Computed values

Formula  Symmetry  System  Theory  Remark  Result  lab value
NiAs-type PtSb  -  -2% biaxial strain in the (0001) plane  r2SCAN  -  unit-cell edge length a 4.092 Å; lattice parameter c 5.654 Å; ρ 12.83 g/cm³; average distance from each atom to its closest neighbor 2.753 Å; shortest Sb nearest-neighbour distance 2.753 Å; longest Sb–neighbour distance in the first coordination sphere 2.753 Å  unstrained PtSb (NiAs type, P63/mmc): a = 4.13 Å (X-ray diffraction)
RuSr2O2S2  I4/mmm  -  PBEsol  -  electronic DOS in a window of about ±0.2 eV centered on the Fermi energy 0.525 states/eV per atom; spin polarization near the Fermi level -28.38 %  -
ZrPbO3  Amm2  +1.6% biaxial strain in the (001) plane  PBEsol  -  volume 15 Å³/atom  unstrained ZrPbO3 (Amm2): volume 14.36 Å³/atom (diffraction)
3C-GeC  -  -2.25% biaxial strain in the (110) plane  HSE06@PBE  -  computed lowest direct bandgap 4.795 eV  -
SnZr2HfS8  C2/m  on the lattice of HfTi2SnS8  WC  -  computed bandgap 0.0 eV  -
ZnCuNI  R3m  -  SCAN  doubtful: it includes the strain energy of another functional's geometry  formation energy per atom 0.4 eV atom⁻¹  -
Mg3PH3  Pm-3m  -  PBEsol  -  lowest Γ-point phonon frequency excluding acoustic modes (imaginary reported as negative) -253.4 cm^-1; mean electronic dielectric constant ε_∞ 5.920  -
AlGaInP3  P3m1  -  PBEsol  -  incompressibility 78 GPa  -
ordered PbTe0.5S0.5  R-3m  +2% uniaxial strain along [11-20]  mBJ  -  computed lowest direct bandgap 1.007 eV  -
Ga2AlPAs2  P3m1  -1.5% biaxial strain in the (11-20) plane  GW (G0W0 from PBE)  -  computed lowest direct bandgap 1.680 eV  -
CoFe5Mn  Cm  +1.5% biaxial strain in the (100) plane, other dimensions held  PBE  -  electronic DOS in a window of about ±0.2 eV centered on the Fermi energy 0.960 states/eV per atom; spin polarization near the Fermi level 40.49 %; largest single-site spin moment (m_max) 2.494 μ_B; energy relative to the unstrained structure 7.107 meV atom⁻¹; direction-averaged in-plane stress σ_ip (positive for tension) 6.177 GPa  -
InGaN2  Cm  -  GFN1-xTB (tight binding)  -  volume 15 Å³/atom  -
BaTiO3  Pm-3m  on the lattice of SrTiO3  PBEsol  doubtful  static dielectric constant κ 274  unstrained BaTiO3 (cubic, Pm-3m): static permittivity 1610 (448 K, at 1 MHz)
BiFeO2S  P4mm  +4.5% uniaxial strain along [110]  PBE  -  unit-cell edge length a 3.893 Å; lattice parameter c 5.575 Å; ρ 6.470 g/cm³; average distance from each atom to its closest neighbor 2.148 Å; shortest Bi nearest-neighbour distance 2.378 Å; longest Bi–neighbour distance in the first coordination sphere 2.378 Å  -
rutile WO2  -  -  LDA (VWN)  -  electronic DOS in a window of about ±0.2 eV centered on the Fermi energy 0.294 states/eV per atom  -
AlScYN3  C2/m  -1.2% uniaxial strain along [001]  PBE  -  unit-cell edge length a 10.57 Å; b 3.235 Å; lattice parameter c 8.952 Å; ρ 4.830 g/cm³; average distance from each atom to its closest neighbor 2.155 Å; shortest Y nearest-neighbour distance 2.300 Å  -
α-CoSO4  -  -  r2SCAN  -  magnetic moment per atom 0.5 μB per atom  -
ordered Ca0.5Sr0.5HfO3  P4/mmm  at 3 GPa  PBE  -  incompressibility 178 GPa  -
Li4RbCsCl6  C2/m  +0.5% biaxial strain in the (001) plane  SevenNet-l3i5 (machine-learned potential)  -  energy relative to the unstrained structure 0.170 meV atom⁻¹; direction-averaged in-plane stress σ_ip (positive for tension) 0.220 GPa  -
CoCa2O2Cl2  I4/mmm  -  MACE-MPA-0 (machine-learned potential)  -  elastic stiffness c44 25.27 GPa; polycrystalline Poisson's ratio ν (Hill average) 0.277; longitudinal wave velocity of the polycrystalline aggregate 5.224 km s⁻¹; aggregate shear-wave velocity V_S 2.903 km s⁻¹; θ_D from the mean sound velocity 376.8 K  -
VTaO5  Pm  at 3 GPa  r2SCAN  -  volume 12 Å³/atom  VTaO5 (Pnma) at ambient pressure: volume 16.19 Å³/atom (diffraction)
CuAlAsCl  R3m  -2.4% biaxial strain in the (0001) plane  vdW-DF-cx  -  hole eff. mass (directional harmonic avg.) 0.334 m0; energy relative to the unstrained structure 9.149 meV atom⁻¹; direction-averaged in-plane stress σ_ip (positive for tension) -2.887 GPa  -
Cr2PCl  P4mm  -  rev-vdW-DF2  -  volume 17 Å³/atom  -
Cu4RuCo  P4/mmm  -  AM05  -  magnetic moment per atom 0.5 μB per atom  -